PET-OMat-S (machine-learned potential) run on Nb₄Al₂CN (P3̄1m) finished: average volume per atom = 14.7 A^3/atom
DFT-PBEsol run on wolframite-type NiMoO₄ finished: average volume per atom = 10.2 A^3/atom
HSE06+D3 run on ScBr₂I (C2/m) finished: average volume per atom = 34.7 A^3/atom
DFT-PBEsol run on FrMnAs (P4/nmm) finished: average volume per atom = 30.3 A^3/atom
SevenNet-0 (machine-learned potential) run on Y₂CuZn₄Ga₃ (P4̄m2), -2% isotropic strain within the (100) plane finished: average volume per atom = 17.8 A^3/atom
rev-vdW-DF2 run on Nb₃Te₂ (I4/mmm), ε_[110] = +1.5%, uniaxial finished: average volume per atom = 22.5 A^3/atom
r2SCAN+D4 run on CH₆N₄O₄ (P2₁/c), at p = 2 GPa finished: average volume per atom = 8.0 A^3/atom; vs experiment: CH6N4O4 (P21/c) at ambient pressure: volume = 9.09 Å³/atom (296 K, diffraction)
DFT (LDA) run on K2SI3Br3 (Fmm2) finished: average volume per atom = 31.1 A^3/atom
HISS run on LaCoAs (I41md) finished: average volume per atom = 20.1 A^3/atom
HISS run on L21 UNi₂In, +1.2% isotropic strain within the (001) plane finished: average volume per atom = 17.5 A^3/atom
DFT-PBEsol run on LuScRh2Te2 (P-4m2) finished: average volume per atom = 20.9 A^3/atom
GFN1-xTB (tight binding) run on InGa₃BP₅ (R3m), -0.75% isotropic strain within the (112̄0) plane finished: average volume per atom = 20.8 A^3/atom
DFT-PBEsol run on Ba₂In₅Al₃ (P4̄m2), at p = 2 GPa finished: average volume per atom = 25.5 A^3/atom
rev-vdW-DF2 run on W₂V₂STe₇ (P3m1), +1% isotropic strain within the (0001) plane finished: average volume per atom = 24.6 A^3/atom
PET-OMAD-S (machine-learned potential) run on GaAl₇N₂As₆ (Pm) finished: average volume per atom = 19.4 A^3/atom
rMS-RPBEl run on CrAl (Fd3̄m), +1.5% isotropic strain within the (110) plane finished: average volume per atom = 14.1 A^3/atom
r2SCAN+D3(BJ) run on tetragonal CaTiO₃, ε_[110] = -0.75%, uniaxial finished: average volume per atom = 11.0 A^3/atom; vs experiment: unstrained CaTiO3 (I4/mcm): volume = 11.76 Å³/atom (298 K, diffraction)
GAM run on RbTl₂TaSe₄ (I4̄2m) finished: average volume per atom = 36.6 A^3/atom
DFT-r2SCAN run on HfWTi₃C₅ (R3m) finished: average volume per atom = 10.7 A^3/atom
DFT-r2SCAN run on Sr₁₂Si₃GeO₄ (Pm), ε_[001] = +3%, uniaxial finished: average volume per atom = 26.3 A^3/atom
HISS run on TaTi₂SiC₄ (P3m1), -3% isotropic strain within the (101̄0) plane finished: average volume per atom = 12.0 A^3/atom
SevenNet-l3i5 (machine-learned potential) run on NbIrCo (P6₃/mmc) finished: average volume per atom = 14.3 A^3/atom
DFT-PBEsol run on Cr₃W₂ (C2/m) finished: average volume per atom = 13.1 A^3/atom
PET-MAD-S 1.6 (machine-learned potential) run on RbTaF₆ (R3̄m) finished: average volume per atom = 17.4 A^3/atom
DFT-PBEsol run on LiAgPb₂Cl₆ (R3) finished: average volume per atom = 25.5 A^3/atom
SevenNet-0+D3(BJ) (machine-learned potential) run on C4H6N2S2Si (Pmmn) finished: average volume per atom = 12.3 A^3/atom
r2SCAN+D3(BJ)-ATM run on C₂N₂S (Pbca), +2% isotropic strain within the (100) plane finished: average volume per atom = 17.6 A^3/atom; vs experiment: unstrained C2N2S (Pbca): volume = 18.88 Å³/atom (diffraction)
mBEEF run on Si₄Ge₃Sn (Amm2) finished: average volume per atom = 22.5 A^3/atom
HSEsol+SOC run on Sn₃N₄ (Pnma) finished: average volume per atom = 12.3 A^3/atom
DFT-r2SCAN run on Ni₂Mo₃O₈ (P6₃mc), +2% isotropic strain within the (0001) plane (remark: doubtful: this method may have relaxed the cell to another structure than the given one) finished: average volume per atom = 11.4 A^3/atom
DFT-PBEsol run on Cr7Ge (Pm-3) finished: average volume per atom = 11.5 A^3/atom
PET-MAD-S 1.6 (machine-learned potential) run on Ba3SiCl2 (Immm) finished: average volume per atom = 36.6 A^3/atom